Computed values

## SrLa3Ir (Imma)
DFT (r2SCAN) results
computed band gap: 0.00 eV

## rhombohedral Mn3Rh3Se8 (R-3m)
DFT (r2SCAN) results
computed band gap: 0.00 eV

## rhombohedral SnS (R3m)
hybrid DFT (HSE06) results
computed band gap: 0.27 eV
expt.: SnS (orthorhombic layered, Pnma): band gap 1.15 eV (80 K, optical absorption)

## tetragonal Na2BaSiS4 (I-42m)
hybrid DFT (HSE06) results
computed band gap: 3.98 eV

## monoclinic Ti5Nb2Mo2 (C2/m)
DFT (r2SCAN) results
computed band gap: 0.00 eV

## cubic HoB12 (Fm-3m)
DFT (r2SCAN) results
remark: 4f levels left out
computed band gap: 0.00 eV
expt.: band gap 0 eV (metallic, no gap)

## orthorhombic Ba4Au3Br (Cmmm)
hybrid DFT (HSE06) results
computed band gap: 0.00 eV

## orthorhombic Sr2AgP (Cmcm)
hybrid DFT (HSE06) results
computed band gap: 0.00 eV

## BaPd2O3 (I41/amd)
hybrid DFT (HSE06) results
computed band gap: 2.76 eV

## LuNiSi2 (Cmcm)
DFT (r2SCAN) results
computed band gap: 0.00 eV

## orthorhombic NbRu4Al3 (Pmmm)
DFT (r2SCAN) results
computed band gap: 0.00 eV

## tetragonal SnVO4 (I4_1md)
GW (G0W0@r2SCAN) results
computed band gap: 1.48 eV

## cubic Ra2NiNpO6 (Fm-3m)
hybrid DFT (HSE06) results
computed band gap: 3.42 eV

## monoclinic MnTa2(P2O7)3 (P2_1/c)
hybrid DFT (HSE06) results
computed band gap: 2.91 eV

## hexagonal Ca3Be6(B3O10)(BO3)2F (P6_3/m)
DFT (r2SCAN) results
computed band gap: 6.47 eV

## C11H13N5 (C2/c)
hybrid DFT (HSE06) results
computed band gap: 3.42 eV

## triclinic C24H26Br2Si2 (P-1)
hybrid DFT (HSE06) results
computed band gap: 2.92 eV

## rhombohedral ordered Mg0.5Zn0.5Se (R3m)
GW (G0W0@r2SCAN) results
computed band gap: 3.35 eV

## orthorhombic LaTiF6 (Immm)
hybrid DFT (HSE06) results
computed band gap: 3.10 eV

## triclinic C12H11NO3 (P-1)
hybrid DFT (HSE06) results
computed band gap: 3.66 eV

## Mg2PaNpO8 (Cmmm)
hybrid DFT (HSE06) results
computed band gap: 2.24 eV

## monoclinic YAu3Zn9 (C2/m)
DFT (r2SCAN) results
computed band gap: 0.00 eV

## Cs2LiCr(CN)6 (P21/c)
hybrid DFT (HSE06) results
computed band gap: 4.68 eV

## triclinic Rb4CuGe2O7 (P-1)
hybrid DFT (HSE06) results
computed band gap: 3.92 eV